Simulation summary

[r2SCAN+rVV10] Sc2MoAl5 (space group I4mm): E_form = -0.36 eV atom⁻¹
[DFT (PBEsol)] NbAu4 (space group I4/m), [001] axis strained uniaxially by -0.8%: minimum optical phonon frequency ω_min at the Γ point (imaginary modes negative) = 81.75 cm^-1
[MACE-MPA-0 (machine-learned potential)] MgCdHg2Te4 (space group P-42m): polycrystalline transverse sound velocity = 1.487 km/s, θ_D from elastic constants = 149.8 K
[DFT-LDA] Ca3SiO (space group Imma): cell volume per atom = 19.6 Å³/atom [experiment: Ca3SiO (Pnma): volume = 20.98 Å³/atom (diffraction)]
[HSE06 hybrid DFT] ZrW2C (space group P63/mmc): calculated energy gap = 0.00 eV
[r2SCAN meta-GGA] B1 ZrC, ε_biax = -1.5% in the (110) plane: cell volume per atom = 12.8 Å³/atom [experiment: unstrained ZrC (Fm-3m): volume = 12.98 Å³/atom (298 K, diffraction)]
[BEEF-vdW] L12 Ni3Si, +2.25% shear, axes [110] and [001]: minimum optical phonon frequency ω_min at the Γ point (imaginary modes negative) = 185.4 cm^-1
[DFT (PBEsol)] CdHg3S3Te (space group R3m): compression modulus = 54 GPa
[MVS] Cs2CaMgF6 (space group Fm-3m): m_e* = 0.43 m0
[HSE06 hybrid DFT] PdAg (space group P-6m2): DOS within ~0.2 eV of E_F = 0.355 states/eV per atom, Fermi velocity averaged over the Fermi surface = 7.740 10⁵ m/s
[HSE06 hybrid DFT] NbMo2 (space group Cmcm), under 6 GPa pressure: DOS within ~0.2 eV of E_F = 0.384 states/eV per atom
[r2SCAN+D4] Cs2LiAlCl6 (space group Fm-3m), under 1.5 GPa pressure: static k value = 10.7
[r2SCAN+D3(BJ)] tetradymite-type Sb2SeTe2 (space group R-3m): unit-cell parameter a = 4.196 Å, c-axis lattice parameter = 30.39 Å, mass per unit volume = 6.211 g/cc, mean NN distance = 2.982 Å, minimum distance from Sb to its nearest neighbors = 2.976 Å, maximum first-shell bond length around antimony = 3.007 Å [experiment: a = 4.188, c = 29.937 Å (tetradymite type)]
[HSE06 hybrid DFT] Sc2TiGeC (space group P4/mmm): E_form = -0.76 eV atom⁻¹
[DFT (PBEsol)] TaNiCu (space group P-6m2): cell volume per atom = 13.0 Å³/atom
[DFT (PBEsol)] AgCu5 (space group P4/mmm), under 10 GPa pressure: calculated energy gap = 0.00 eV
[DFT (PBEsol)] Rb2ZnF6 (space group Fm-3m), in the unit cell of Rb2HgF6 (remark: without LO-TO splitting): highest-frequency Γ mode without LO–TO splitting = 478 cm^-1
[optB86b-vdW] BaAg3Pb (space group Fmm2): calculated energy gap = 0.00 eV
[HSE06+D3(BJ)] Ga3TeSe2 (space group Cm), ε_biax = +0.5% in the (001) plane: cell volume per atom = 25.6 Å³/atom
[HSE06 hybrid DFT] CoNi2Zn3 (space group P4/mmm): cell volume per atom = 11.7 Å³/atom
[MN15-L] BaMg2Cu2 (space group I4/mmm): calculated energy gap = 0.00 eV
[MACE-MPA-0 (machine-learned potential)] CaCu4Tl (space group F-43m): modulus of rigidity (Hill average) = 31.58 GPa, Young's modulus (Voigt–Reuss–Hill average) = 82.53 GPa, elastic constant C11 = 104.7 GPa, elastic constant C12 = 54.36 GPa, elastic constant C44 = 36.77 GPa, Poisson's ratio (Hill) = 0.307
[r2SCAN meta-GGA] CoCu7 (space group Fmmm): DOS within ~0.4 eV of E_F = 0.359 states/eV per atom, highest Gamma-point phonon wavenumber of the calculated cell = 268.2 cm^-1, maximum local spin moment = 1.904 Bohr magnetons
[HSE12s] BaPtSn2Si (space group I4mm): polycrystalline transverse sound velocity = 2.394 km/s, θ_D from elastic constants = 273.8 K